Simulation summary

1. cubic YIn₃N₄ in Pm-3m, lattice fixed to that of ScIn₃N₄: DFT-r2SCAN Voigt–Reuss–Hill shear modulus 131.0 GPa, isotropic Young's modulus in the Voigt–Reuss–Hill (VRH) scheme 331.0 GPa, C11 404.8 GPa, C12 146.6 GPa, C44 132.4 GPa
2. monoclinic Sc₃Ag₃Te₂Se₄ in C2/m, [001], [010] shear strain component = +1.12%: DFT-HSE06 computed E_g (direct) 1.802 eV, strain energy 0.101 meV atom⁻¹, shear stress 0.121 GPa
3. montroydite (HgO) in Pnma, -0.8% biaxial strain in the (010) plane: DFT (LDA) (remark: doubtful: it relaxed to a cell whose proportions differ from the given one's by over 8%) atomic volume 14.2 Å3/atom [experiment: unstrained HgO (Pnma): volume 16.07 Å³/atom (diffraction)]
4. hexagonal MoRuSi in P-6m2, lattice fixed to that of MoRuGe: DFT-r2SCAN B_0 218 GPa
5. tetragonal Fe₅Pt₂PdNi₂ in P4/mmm, +2.4% isotropic strain within the (100) plane: DFT-r2SCAN total magnetic moment per atom 1.75 Bohr magnetons per atom
6. monoclinic Ca₂RhZnO₆ in C2/m, pressurized to 10 GPa: DFT-PBEsol (remark: doubtful: two programs disagree under PBEsol) total magnetic moment per atom 0.24 Bohr magnetons per atom
7. tetragonal PbCd₄Te₅ in I4/mmm: DFT-r2SCAN enthalpy of formation -0.40 eV/atom
8. cubic Cr₂Ir in Fd-3m: PBEsol+DMFT largest local d moment surviving at long times in the paramagnet 0.135 μ_B, max. d-shell μ_inst 1.890 μ_B, m*/m_band 1.169
9. tetragonal La₂AlO₂ in I4/mmm: DFT (LDA) atomic volume 21.6 Å3/atom
10. trigonal W₂Mo₂SeTe₇ in P3m1, +1% uniaxial strain parallel to [1-100]: r2SCAN+rVV10 atomic volume 25.3 Å3/atom
11. NaCl-type ZnSe: DFT-PBEsol density of states within about 0.2 eV of the Fermi energy 0.341 states/eV per atom, average Fermi velocity 5.051 10⁵ m/s
12. rhombohedral Zr₂V₂C₃N in R-3m: TPSS density of states within about 0.2 eV of the Fermi energy 0.547 states/eV per atom
13. Ba2LuBiO6 in R-3: SCAN atomic volume 15.5 Å3/atom
14. wakefieldite (YVO₄): DD-RSH-CAM computed bandgap energy 6.10 eV [experiment: band gap 3.8 eV (zircon, single crystal, optical absorption and reflectance)]
15. tetragonal BaRuPF in P4/nmm, -1% uniaxial strain parallel to [100]: DFT (LDA) computed bandgap energy 0.00 eV
16. triclinic V₂WSiGe₅ in P1, -3.6% uniaxial strain parallel to [010]: DFT-HSE06 computed bandgap energy 0.00 eV